First-principles data

At the optB88-vdW level, Pb8Si7C (space group R3m) (remark: doubtful: it includes the strain energy of another functional's geometry) shows a formation energy per atom of 0.61 eV/atom.
According to HSE06, Ti2NbN3 (space group Immm) has an electronic DOS in a window of about ±0.2 eV centered on the Fermi energy of 0.314 states/eV per atom, a modulus of rigidity (Hill average) of 195.5 GPa, an E_Hill of 488.2 GPa, a νH of 0.249, a polycrystalline longitudinal sound velocity of 9.433 km s⁻¹ and an isotropic aggregate VS of 5.457 km s⁻¹.
According to PBEsol+DMFT, cubic IrCoZnGa (space group F-43m) has a max. long-lived d moment (PM state) of 0.247 μB, a maximum instantaneous local moment of a d shell of 1.402 μB and a quasiparticle mass enhancement 1/Z of 1.441.
According to r2SCAN+D3(BJ), 2H-NbSe2 (space group P63/mmc) has a lowest zone-center optical phonon frequency (negative if imaginary) of 18.90 1/cm.
According to LDA, tetragonal BeCd2HgTe4 (space group I-42m) has a c33 of 66.91 GPa, a c44 of 26.07 GPa, a maximum phonon frequency at Γ (simulation cell) of 447.9 1/cm, an excess enthalpy over a mechanical mixture of I-42m BeCd3Te4 and I-42m BeHg3Te4 of 0.189 meV per atom, a νH of 0.328 and a polycrystalline longitudinal sound velocity of 3.402 km s⁻¹.
At the WC level, trigonal CsLiHfF6 (space group P312) shows a calculated smallest direct gap of 7.296 eV.
According to rev-vdW-DF2, cubic YZrIn2 (space group Fm-3m) (remark: without LO-TO splitting) has a maximum zone-center phonon frequency (no LO-TO splitting) of 157 1/cm.
According to SevenNet-0 (machine-learned potential), monoclinic NaAgFeBr4 (space group P2/m) has a formation energy per atom of -0.80 eV/atom.
According to HSE06, Sn4CdSe5 (space group I4/m) has a calculated band gap Eg of 0.25 eV.
According to r2SCAN+SOC, rhombohedral ordered Ge0.7Si0.3 (space group R3m) (+2.4% biaxial strain in the (11-20) plane, other dimensions held) has a calculated smallest direct gap of 0.541 eV.
According to PBEsol, rhombohedral ordered Cd0.4Hg0.4Zn0.2S (space group R3m) (remark: doubtful) has a phonon thermal conductivity along the c-axis at 300 K of 1.009 W/(m K).
At the r²SCAN level, trigonal SrRuIrO6 (space group P312) (remark: doubtful) shows an atomic volume of 13.9 Å3/atom.
According to MACE-MPA-0 (machine-learned potential), monoclinic Sr2PdPtH8 (space group C2/m) has an isotropic aggregate VS of 1.941 km s⁻¹ and an elastic-constant Debye temperature TD of 276.4 K.
According to HSE06, rhombohedral Ca2Pd3In (space group R-3m) (remark: without LO-TO splitting) has a maximum zone-center phonon frequency (no LO-TO splitting) of 231 1/cm.
At the HSE06 level, monoclinic InB4N3P2 (space group Cm) shows a calculated band gap Eg of 0.00 eV.
According to HSE06, tetragonal TiNbZn2 (space group P4/mmm) has a calculated band gap Eg of 0.00 eV.
According to r²SCAN, orthorhombic WSi3C4 (space group Amm2) (-3% biaxial strain in the (001) plane) has an atomic volume of 10.7 Å3/atom.
At the PBEsol level, tetragonal MgIn2Se4 (space group I-42m) (+1.6% biaxial strain in the (110) plane) shows an E_strained − E_unstrained of 2.891 meV per atom and an average in-plane stress (σxx + σyy)/2 (tensile > 0) of 1.019 GPa.
According to optPBE-vdW, hexagonal ScNiSi (space group P-62m) has an atomic volume of 14.9 Å3/atom. As measured, ScNiSi (Pnma) has a volume of 14.81 Å³/atom (diffraction).
At the HSE06+BSE level, tetragonal ordered MgS0.5Se0.5 (space group I-42d) (-3% biaxial strain in the (001) plane) shows an index of refraction at 589 nm (excitons included) of 2.327.
At the r2SCAN-L level, CdTe shows a calculated band gap Eg of 1.02 eV. Measurements on CdTe (F-43m) find a band gap of 1.43 eV (zincblende, 298 K).
According to DD-r2SCANH, monoclinic HgGa2Se2Te2 (space group C2) has a calculated band gap Eg of 1.58 eV.
According to PET-MAD-S 1.6 (machine-learned potential), Ga2Al2N3As (space group P3m1) has an atomic volume of 13.2 Å3/atom.
At the PBEsol level, Mg3Zn3S2Se4 (space group Cm) shows an electron effective mass m* of 0.16 m₀.